First-principles data

At the PBE level, TaNbCN (P3m1) (+1.2% biaxial strain in the (0001) plane) shows a V/N of 13.8 Å³ per atom. Measurements on BaNiF4 (Cmc21) find an ordered moment of 1.96 μB (for Ni, 4.2 K, powder neutron diffraction). At the PBEsol level, BaNiF4 (Cmc21) shows a largest on-site spin moment of 1.638 μ_B. According to HSE06@PBE, ordered Ge$_{0.5}$Si$_{0.5}$O$_2$ (P2$_1$/c) (-1% [001] uniaxial strain) has a theoretical band gap E$_g$ of 4.61 eV. In the lab, SnSe (Pnma) shows a shear modulus of 9.7 GPa (ultrasonic pulse echo), a Young's modulus of 26.4 GPa (ultrasonic pulse echo) and a Poisson's ratio of 0.37 (ultrasonic pulse echo). According to LDA, rock-salt SnSe (Fm-3m) has a Hill shear modulus of 34.02 GPa, a polycrystalline Young's modulus (Hill) of 85.74 GPa, an elastic constant C$_{11}$ of 155.4 GPa, an elastic constant C$_{12}$ of 11.68 GPa, an elastic constant C$_{44}$ of 19.54 GPa and a Poisson's ratio from the Hill-averaged bulk and shear moduli of 0.260. At the PBE level, PbSrTi$_2$O$_6$ (P4/mmm) shows a m$_h$* (harmonic average over directions) of 0.506 m₀. At the PBE level, ordered In$_{0.25}$Ga$_{0.75}$P (Cm) (under biaxial strain of +1.2% in the (100) plane) (remark: doubtful: the cell isn't fully relaxed) shows a theoretical band gap E$_g$ of 0.79 eV. According to PBEsol, PdAuSn8 (C222) (+1.6% biaxial strain in the (010) plane) has a lattice parameter a of 6.558 angstrom, a b lattice parameter of 11.32 angstrom, a unit-cell edge length c of 6.591 angstrom, a mass per unit volume of 8.502 g/cm3, a mean nearest-neighbor separation of 2.806 angstrom and a min. Sn–1NN distance of 2.791 angstrom. When AlN (P63mc) is measured, the volume is 10.43 Å³/atom (diffraction). At the CHGNet 0.3.0 (machine-learned potential) level, AlN shows a V/N of 10.6 Å³ per atom. At the PBE+U level, Co$_2$VMoO$_8$ (C2/m) shows a largest on-site spin moment of 2.830 μ_B. According to PBE, ordered HgS$_{0.2}$Te$_{0.8}$ (Cm) (at the lattice parameters of Cd$_5$STe$_4$) (remark: doubtful) has an average DOS within approximately ±0.2 eV of the Fermi level of 0.055 states/eV per atom. According to SevenNet-0+D3(BJ) (machine-learned potential), In6AlPAs6 (Cm) has an elastic Debye temperature θ$_D$ of 212.2 K. Experimentally, unstrained ZrCo6Ge6 (P6/mmm) has a volume of 13.32 Å³/atom (diffraction). At the PET-OMAD-S (machine-learned potential) level, ZrCo$_6$Ge$_6$ (P6/mmm) (under biaxial strain of +1.6% in the (11$\bar{2}$0) plane) shows a V/N of 13.0 Å³ per atom. In experiments on Ge (Fd-3m) at ambient pressure, the volume is 22.63 Å³/atom (diffraction). At the LDA level, 4H-Ge (P63/mmc) (at 1.5 GPa) shows a V/N of 21.7 Å³ per atom. According to PBE, In$_4$Sb$_2$AsP (P$\bar{4}$2m) has a V/N of 32.1 Å³ per atom. According to MACE-MPA-0+D3(BJ) (machine-learned potential), LiInBr2I2 (P2/m) has a K$_0$ of 18 GPa. According to vdW-DF-C09, ordered PbS$_{0.25}$Se$_{0.75}$ (Pmm2) (remark: doubtful) has a theoretical band gap E$_g$ of 0.34 eV. At the r2SCAN level, HfTi$_2$VO$_8$ (Cm) shows a largest on-site spin moment of 0.994 μ_B. At the r2SCAN level, Cd$_2$NF (P$\bar{3}$m1) shows a heat of formation of -0.54 eV per atom. At the HSE03 level, BaSrTiPbO$_6$ (Pmm2) shows a theoretical band gap E$_g$ of 2.32 eV. At the PET-OMAD-S (machine-learned potential) level, Ta$_2$S$_5$ (I4/mmm) shows a K$_0$ of 62 GPa. At the PBE level, TaReMo$_2$P$_4$ (Pmm2) shows a theoretical band gap E$_g$ of 0.00 eV. Measurements on BN (F-43m) find a density of 3.48 g/cm³ (cubic, zincblende, theoretical density) and a = 3.615 Å (zincblende, 298 K). At the PBE level, c-BN shows a mass per unit volume of 3.459 g/cm3, a mean nearest-neighbor separation of 1.570 angstrom, a lattice parameter a of 3.626 angstrom and a mean bond length between the N site and its 4 nearest neighbours of 1.570 angstrom. According to GW (G0W0@PBE), KNbO3 (Amm2) (+1.5% shear strain between [100] and [010]) has a theoretical E$_g$^dir of 4.067 eV. At the PBE0@PBE level, SrH2 (Pnma) (on the lattice of CaH2) shows a theoretical E$_g$^dir of 5.730 eV. At the PBEsol level, ordered Sn$_{0.25}$Si$_{0.75}$ (P3m1) shows a V/N of 23.3 Å³ per atom. At the PBEsol level, HfSiO4 (P21) (-2% biaxial strain in the (001) plane) shows a maximum distance from Hf to its first-shell neighbors of 1.946 angstrom and an ε$_⊥$ (normal to the (001) plane) of -0.018 %. According to PET-MAD-S 1.6 (machine-learned potential), Lu$_6$ZnInC$_2$ (P4/mmm) has a V/N of 20.9 Å³ per atom. At the r2SCAN level, ordered Sn$_{0.25}$Ge$_{0.75}$S (C2/m) shows a mass per unit volume of 4.562 g/cm3, a mean nearest-neighbor separation of 2.594 angstrom, a lattice parameter a of 12.87 angstrom, a b lattice parameter of 3.885 angstrom, a unit-cell edge length c of 6.882 angstrom and a lattice parameter β (conventional cell) of 100.5 deg. At the MACE-MPA-0 (machine-learned potential) level, ZrCoGe2Si2 (C2) shows a lowest q = 0 optical phonon frequency ν$_{opt}$ (minus sign if imaginary) of -73.62 cm-1. According to MACE-MPA-0 (machine-learned potential), YGa$_3$Al$_4$N$_8$ (Cm) has a V/N of 11.9 Å³ per atom. According to PBE, SnCdZnO$_3$ (Imm2) has a heat of formation of -1.07 eV per atom. At the PBEsol level, ordered Hf$_{0.25}$Zr$_{0.75}$O$_2$ (P$\bar{4}$2m) (remark: doubtful: the result may have an error that comes from the set-up or the analysis) shows a maximum distance from Zr to its first-shell neighbors of 2.340 angstrom.